crystal  space group  case  method  remark  computed minimum direct band gap [eV]  expt.
Ga$_3$Te$_2$Se  Cm, No. 8  ultrathin sheet, 1L  HSE06@PBE  -  2.216  Ga3Te2Se (alloy, C2/m): band gap = 1.78 eV (nanostructure, room-temperature photoluminescence)
HfZrS$_4$  C2/m, No. 12  ultrathin sheet, 1L  HSE06@PBE  -  2.099  -
(110)-oriented B1 ScN surface  -  9.6 Å slab  HSE06  -  1.774  bulk ScN (rock-salt, Fm-3m): smallest direct gap = 2.1 eV
Hf$_2$ZrS$_6$  P-31m, No. 162  ultrathin sheet, 2-layer slab  HSE06@PBE  -  2.558  -
Sb$_2$STe$_2$  R3m, No. 160  -  LDA  -  0.434  -
GaAl2As3  P3m1  (11-20) surface, 8.0 Å film  HSE06@PBE  -  2.078  -
Al$_2$PSb  R3m, No. 160  -  PBE0@PBE  -  1.752  -
B$_2$CSe  R3m, No. 160  ultrathin sheet, 2-layer slab  HSE06@PBE  -  3.558  -
(110)-oriented zinc blende MgTe surface  -  6.9 Å slab  r2SCAN  -  2.761  bulk MgTe (F-43m): band gap = 3.6 eV
(100)-oriented orthorhombic MgGeN$_2$ surface  Pna2$_1$, No. 33  13.8 Å slab  PW91  -  1.491  MgGeN2 (Pna21): band gap = 4.28 eV (film, optical transmittance)
(11-20)-oriented PbSiC$_2$ surface  P6$_3$mc, No. 186  3.4 Å slab  PBE  -  0.661  -
BiSbSeTe$_2$  R3m, No. 160  -  HSE06  doubtful: the step to a band edge, which was taken from another method's bands, may not hold here  0.200  -
(001)-oriented HfTiO$_4$ surface  P2/c, No. 13  7.6 Å slab  WC  -  2.335  -
(110)-oriented c-Si surface  -  7.7 Å film with H-terminated surfaces  HSE06@PBE  -  1.858  bulk Si (diamond, Fd-3m): smallest direct gap = 3.4 eV (approximate)
(110)-oriented zinc blende GaAs surface  F-43m, No. 216  10.2 Å slab  PBEsol  -  1.100  bulk GaAs (F-43m): band gap = 1.42 eV (300 K)
SnGeS$_2$  Pmc2$_1$, No. 26  ultrathin sheet, 2-layer slab  r2SCAN+rVV10  -  1.561  -